Calculated properties

TiNiSi4 [R-3m] was studied in DFT-PBEsol, where its V/N equals 14 Å^3/atom.
Within optB86b-vdW, Rb2CaThSe4 [P2/m] is found to have a V/N of 32 Å^3/atom.
Ga2AlPAs2 [I-4m2] ((001) biaxial strain, ε = +1.6%) was studied in DFT (LDA), where its V/N equals 22 Å^3/atom.
Within MACE-MPA-0 (machine-learned potential), Y4AsP2Se [P2/m] is found to have a V/N of 24 Å^3/atom.
Within DFT-PBEsol, CuPt-ordered In2SbAs [R3m] is found to have a V/N of 31 Å^3/atom.
In2Al2GaP4As [Imm2] was studied in r2SCAN+D3(BJ)-ATM+SOC, where its V/N equals 23 Å^3/atom.
Within DFT-PBEsol, Pd2AuAl3 [P4/mmm] is found to have a V/N of 15 Å^3/atom.
InAlZnO4 [R3m] was studied in DFT-r2SCAN, where its V/N equals 11 Å^3/atom.
Within DFT-r2SCAN, PdCuZn2 [P4/mmm] is found to have a V/N of 13 Å^3/atom.
Within DFT (LDA), InGaPAs [Pmm2] is found to have a V/N of 23 Å^3/atom.
Ta3Zr2CN4 [P3m1] was studied in SevenNet-l3i5 (machine-learned potential), where its V/N equals 12 Å^3/atom.
Within DFT-PBEsol, TaZn2Al [P4/mmm] is found to have a V/N of 15 Å^3/atom.
Within SevenNet-0 (machine-learned potential), InGeSbTe3 [P3m1] is found to have a V/N of 32 Å^3/atom.
Within DFT-PBEsol, BaSrSn2N4 [I-4] (-1% [110] uniaxial strain) is found to have a V/N of 17 Å^3/atom.
Within r2SCAN+SOC, LaAgSi [I41md] is found to have a V/N of 24 Å^3/atom.
Within LDA+SOC, GaAlNAs [P3m1] is found to have a V/N of 16 Å^3/atom.
Within DFT-r2SCAN, TiAg3 [P63/mmc] is found to have a V/N of 17 Å^3/atom.
Experimentally, Sr2MgB2O6 (C2/m) has a volume of 11.35 Å³/atom (113 K, diffraction). Sr2MgB2O6 [C2/m] was studied in DFT-PBEsol, where its V/N equals 11 Å^3/atom.
Within DFT (LDA), MgTaRuIr [F-43m] is found to have a V/N of 15 Å^3/atom.
pyrochlore Lu2Ti2O7 [Fd-3m] (+1% uniaxial strain along [001]) was studied in DFT-PBEsol, where its V/N equals 11 Å^3/atom.
SrSn5Te6 [C2/m] was studied in DFT-PBEsol, where its V/N equals 32 Å^3/atom.
Within EAM (force field), Ta3Pd [Cmmm] (remark: doubtful: it relaxed to a cell whose proportions differ from the given one's by over 8%) is found to have a V/N of 18 Å^3/atom.
Li4Cl3Br [Pm-3m] ((001) biaxial strain, ε = -1.2%) was studied in DFT-PBEsol, where its V/N equals 17 Å^3/atom.
Within TM, ScCdAg2 [P4mm] is found to have a V/N of 19 Å^3/atom.
Within PET-OMAD-S+D3(BJ) (machine-learned potential), chalcopyrite magnesium silicon arsenide ((100) biaxial strain, ε = -0.8%) is found to have a V/N of 22 Å^3/atom.
Within DFT-HSE06, In2AlGaN3Sb [Pm] is found to have a V/N of 17 Å^3/atom.
Within DFT (LDA), SrCaTe2 [R-3m] is found to have a V/N of 32 Å^3/atom.
Within optPBE-vdW, VNO2F6 [Cmmm] (P = 4 GPa) is found to have a V/N of 11 Å^3/atom.
Within PBEsol+D3(BJ), HgZn3S3Se [R3m] is found to have a V/N of 21 Å^3/atom.
HgZn5S4Te2 [Cm] was studied in DFT-HSE06, where its V/N equals 24 Å^3/atom.
HgBe3S2Se2 [Pmm2] was studied in DFT-PBEsol, where its V/N equals 18 Å^3/atom.
Within DFT-HSE06, EuPtAgGe2 [I-4m2] (remark: not the ground state) is found to have a V/N of 20 Å^3/atom.